Calculated properties

PBEsol+SOC gives hexagonal YTeH (#187) a calculated direct gap Eg,dir of 1.324 eV.
GGA-PBEsol gives orthorhombic ScInN2 (#59) a calculated direct gap Eg,dir of 1.910 eV.
r2SCAN meta-GGA predicts that BaAgAsO4 (Cmcm) has a calculated direct gap Eg,dir of 2.829 eV.
HSE06 hybrid DFT predicts that orthorhombic B5N3PAs (#44) has a calculated direct gap Eg,dir of 1.309 eV.
HSE06 hybrid DFT predicts that monoclinic MgHgZnCdTe4 (#8) (-3% biaxial strain parallel to (010)) has a calculated direct gap Eg,dir of 1.391 eV, a strain energy of 12.21 meV atom⁻¹ and a mean biaxial stress (tension positive) of -1.894 GPa.
DSH gives rhombohedral TaTe2H (#160) a calculated direct gap Eg,dir of 2.293 eV.
HSEsol predicts that cubic LaPdSb (#216) has a calculated direct gap Eg,dir of 1.354 eV.
GW (G₀W₀@PBE) gives CdI2-type hafnium disulphide (2 GPa) a calculated direct gap Eg,dir of 2.816 eV.
TASK gives PbGe2S6 (Fdd2) (remark: doubtful: the result may owe much to the strain of another method's geometry) a calculated direct gap Eg,dir of 1.093 eV.
HSE06 hybrid DFT predicts that MgZn2S2Se (I-4m2) (+1.5% shear strain between [110] and [001]) has a calculated direct gap Eg,dir of 3.151 eV.
DFT-LDA predicts that cubic nitrogen(IV) oxide has a calculated direct gap Eg,dir of 2.704 eV.
HSE06 hybrid DFT gives tetragonal Cu3AsS4 (#121) (uniaxial strain ε = +2% along [100]) (remark: doubtful) a calculated direct gap Eg,dir of 1.216 eV. Experimentally, unstrained Cu3AsS4 (I-42m) has a band gap of 1.2 eV.
HSE06 hybrid DFT predicts that cubic Cs2SrPbCl6 (#225) has a calculated direct gap Eg,dir of 5.308 eV.
r²SCAN+D3(BJ) gives rhombohedral As2S2Se (#166) (keeping the Sb2S2Se lattice) a calculated direct gap Eg,dir of 0.871 eV.
HISS predicts that orthorhombic SrGa2Se2Te2 (#66) (keeping the BaGa2Se2Te2 lattice) has a calculated direct gap Eg,dir of 2.262 eV.
DSH gives NiAs-type magnesium sulphide a calculated direct gap Eg,dir of 5.206 eV.
RS-DDH predicts that cubic KSrSb (#216) has a calculated direct gap Eg,dir of 2.357 eV.
GW (G₀W₀@HSE06) gives rhombohedral Cd4SSe3 (#160) a calculated direct gap Eg,dir of 1.767 eV.
HSE06 hybrid DFT gives rhombohedral Mg2STe (#160) a calculated direct gap Eg,dir of 2.331 eV.
AM05 predicts that wurtzite zinc telluride has a calculated direct gap Eg,dir of 1.277 eV. In experiments on ZnTe (P63mc), the band gap is 2.3 eV (nanostructure, micro-photoluminescence of single nanowires at room temperature).
rVV10 gives YTeBr (Pmmn) (-1% biaxial strain in the (001) plane) a calculated direct gap Eg,dir of 1.211 eV.
RS-DDH predicts that rhombohedral Pb2Ge2STe3 (#160) (+3.6% biaxial (0001) strain at constant perpendicular cell length) has a calculated direct gap Eg,dir of 1.205 eV.
r²SCAN0+SOC predicts that tetragonal Zn4SSe2Te (#121) (uniaxial strain ε = -1% along [001]) has a calculated direct gap Eg,dir of 3.247 eV, a strain energy of 0.376 meV atom⁻¹ and a uniaxial normal stress (compression negative) of -0.510 GPa.
r2SCAN meta-GGA gives tetragonal Cs2SiCl4Br2 (#139) a calculated direct gap Eg,dir of 3.078 eV.
HSE06 hybrid DFT predicts that orthorhombic lanthanum fluoride sulfide (LaSF) (#62) has a calculated direct gap Eg,dir of 4.060 eV. In experiments on LaSF (P4/nmm), the band gap is 2.8 eV (optical absorption edge).
r²SCAN50 gives orthorhombic AsOF (#33) (uniaxial strain ε = +1% along [001]) a calculated direct gap Eg,dir of 8.549 eV.
HSE06 hybrid DFT predicts that post-perovskite magnesium metagermanate (#63) (-2% biaxial strain parallel to (010)) has a calculated direct gap Eg,dir of 5.139 eV. When unstrained MgGeO3 (Pbca) is measured, the optical gap is 5.68 eV (polycrystal, 295 K, diffuse reflectance).
HISS predicts that monoclinic GaAl5P5As (#8) (+1% biaxial strain parallel to (001)) has a calculated direct gap Eg,dir of 2.893 eV.
GGA-PBEsol predicts that rhombohedral Mg2Zn3SSe4 (#160) (+0.8% biaxial strain parallel to (10-10)) has a calculated direct gap Eg,dir of 1.450 eV.
HSE12 predicts that trigonal Ge2Sn4Se5Te (#156) (-1.5% biaxial (11-20) strain at constant perpendicular cell length) has a calculated direct gap Eg,dir of 0.472 eV.
HSE06 hybrid DFT gives rhombohedral SnPb4Se4Te (#160) a calculated direct gap Eg,dir of 0.588 eV. Measurements on SnPb4Se4Te (alloy, Fm-3m) find a band gap of 0.14 eV (300 K, handbook value).
revPBE0 predicts that zinc-blende gallium(III) nitride (#216) has a calculated direct gap Eg,dir of 3.749 eV. As measured, GaN (F-43m) has a band gap of 3.3 eV (cubic).